ordered Cd₀.₁₂₅Hg₀.₃₇₅Zn₀.₅Te [P3m1] | B1WC | calculated band gap: 0.8 eV
scandium orthoaluminate (ScAlO₃) [Pmc2₁] | HISS+SOC | calculated band gap: 6.3 eV
ordered PbS₀.₂₅Se₀.₅Te₀.₂₅ [R3m], P = 4 GPa | DD-r2SCANH | calculated band gap: 0.7 eV
L12 Ir₃Ti, P = 2 GPa | r²SCAN | calculated band gap: 0.0 eV
rhombohedral tungsten(IV) sulfide, P = 1.5 GPa | rev-vdW-DF2 | calculated band gap: 0.9 eV; vs lab value: WS2 (3R, R3m) at ambient pressure: optical gap 2.07 eV
ZrRhP [F-43m] | HSE06 | calculated band gap: 1.9 eV
Cu₂Au₃V [P4/mmm], cell parameters taken from VPd₃Cu₂ | HISS+SOC | calculated band gap: 0.0 eV
ordered FeCo₂Al₀.₅Ga₀.₅C [I4/mmm] | PBEsol+SOC | calculated band gap: 0.0 eV
GaHg₂LiTe₄ [I4̄2m] | revM06 | calculated band gap: 2.5 eV
KPN₂ [Fd3̄m], cell parameters taken from RbPN₂ | PBEsol0 | calculated band gap: 4.3 eV
ordered RbNa₀.₅Li₀.₅Se [P4̄m2] | DD-r2SCANH | calculated band gap: 4.2 eV
WHfTaC3 [Imm2] | HSE06 | calculated band gap: 0.0 eV
calcium indium oxide (CaIn₂O₄) [Cmcm], cell parameters taken from CaSc₂O₄ | GW (G₀W₀@r2SCAN) | calculated band gap: 3.8 eV; vs lab value: unstrained CaIn2O4 (orthorhombic, Pnma): band gap 3.88 eV (powder, diffuse reflectance)
Zn₂Pd₃Mg₃ [Immm] | mBEEF | calculated band gap: 0.0 eV
Rh₆AlHf₂Sc₃ [Immm] | v2-sregTM | calculated band gap: 0.0 eV
cadmium(II) telluride (CdTe) | PBEsol+D3(BJ) | calculated band gap: 0.8 eV; vs lab value: band gap 1.5 eV (zinc blende)
B3As2Sb [I-4m2], at 10 GPa | PBE0 | calculated band gap: 2.1 eV
PdCaBa [P2₁/m], cell parameters taken from BaCaNi | r²SCAN | calculated band gap: 0.0 eV
AlGa₂As₃ [P6₃mc] | WC | calculated band gap: 0.8 eV
CuHfSc₂ [P4/mmm], uniaxial strain ε = +0.5% along [001] | LDA | calculated band gap: 0.0 eV
β-CoAl | HISS (remark: doubtful) | calculated band gap: 0.0 eV; vs lab value: band gap 0 eV (metallic, no gap)
InCu₅F₈ [I4̄] | HSE06 (remark: doubtful) | calculated band gap: 1.8 eV
caesium iodate (CsIO₃) [R3m], cell parameters taken from RbIO₃ | DD-RSH-CAM | calculated band gap: 5.4 eV; vs lab value: unstrained CsIO3 (R3m): band gap 4.2 eV (powder)
ZnY₃ [P4/mmm] | HSE06 | calculated band gap: 0.0 eV
CoN [F-43m], at 12 GPa | r²SCAN | calculated band gap: 0.0 eV
AlInScHf [I4/mmm] | HSE06 | calculated band gap: 0.0 eV
AgH₄MoNSe₄ [I4̄] | rVV10 | calculated band gap: 0.8 eV
CaLa2SnO6 [R3] | HSE06 | calculated band gap: 5.6 eV
Zn5S2Te3 [I-4m2] | PBEsol+D3(BJ) | calculated band gap: 1.2 eV
ordered K₁.₅Rb₀.₅GeAs₂ [Cm], uniaxial strain ε = -2% along [100] | MS0 | calculated band gap: 1.3 eV
ordered SnS₀.₂Se₀.₆Te₀.₂ [R3m] | HISS | calculated band gap: 0.4 eV
Zn₄NiPtLa₂ [Amm2] | HSE06 | calculated band gap: 0.0 eV